With optB88-vdW, we obtain for TiSnS2Se2 (Imm2) a density of states within about 0.4 eV of the Fermi level of 0.292 states/eV per atom.
Calculations on a (001) slab of FeAlGe (P4/nmm) (21.9 Å film) with HISS yield a theoretical band gap of 0.00 eV.
Calculations on Cu incorporated on the Sn sublattice (Cu(Sn)) in tetragonal SnTiO3 (1 in 8) with DD-PBE0 yield a theoretical widest gap near the Fermi level of 1.788 eV, a theoretical gap between filled and empty levels of 1.788 eV, a net spin moment of the cell of 1 μB and a largest spin moment on one atom of 0.661 μB. Experimentally, undoped SnTiO3 (R-3) has a band gap of 1.82 eV (powder, diffuse reflectance).
With r2SCAN+rVV10, we obtain for CaYSeS (R3m) a density of states within about 0.2 eV of the Fermi level of 0.343 states/eV per atom and a mean Fermi velocity of 6.399 10⁵ m/s.
Calculations on MgSc5Pt4 (P4/mmm) with PET-MAD-S 1.6 (machine-learned potential) yield a lowest optical phonon at the zone centre (negative if imaginary) of 43.66 cm⁻¹.
With rVV10, we obtain for TaW3S5Se3 (Cm) a density of states within about 0.4 eV of the Fermi level of 0.296 states/eV per atom.
Calculations on a neutral vacant P site (Vac(P)) (site 2 of 2) in KP2BiS6 (P21) (40-atom cell, from the pure elements) with HSE06 yield a defect formation energy of 2.50 eV.
Calculations on S incorporated on the O sublattice (S(O)) (site 1 of 3) in LaScGeO5 (C2/c) (10% S) with HSE06 yield a theoretical widest gap near the Fermi level of 3.420 eV and a theoretical gap between filled and empty levels of 3.420 eV.
With PET-OMat-S (machine-learned potential), we obtain for a (100) slab of SmRuGe (P4/nmm) (4.3 Å film) a surface energy of 1.28 J/m2.
With PBEsol, we obtain for a (110) slab of MnFe2Ni3 (C2/m) (9.3 Å film) (remark: doubtful) a work function of 4.27 eV.
Calculations on a neutral O vacancy (site 1 of 7) in Na2Ti6O13 (C2/m) (42-atom cell) with PBEsol yield a net spin moment of the cell of 2 μB and a largest spin moment on one atom of 0.300 μB.
Calculations on PuI3 (Cmcm) with LDA+U+SOC (remark: doubtful: differences from other cells or methods may come from unequal k-meshes, smearings or other settings) yield a net moment of 1.14 μB/atom.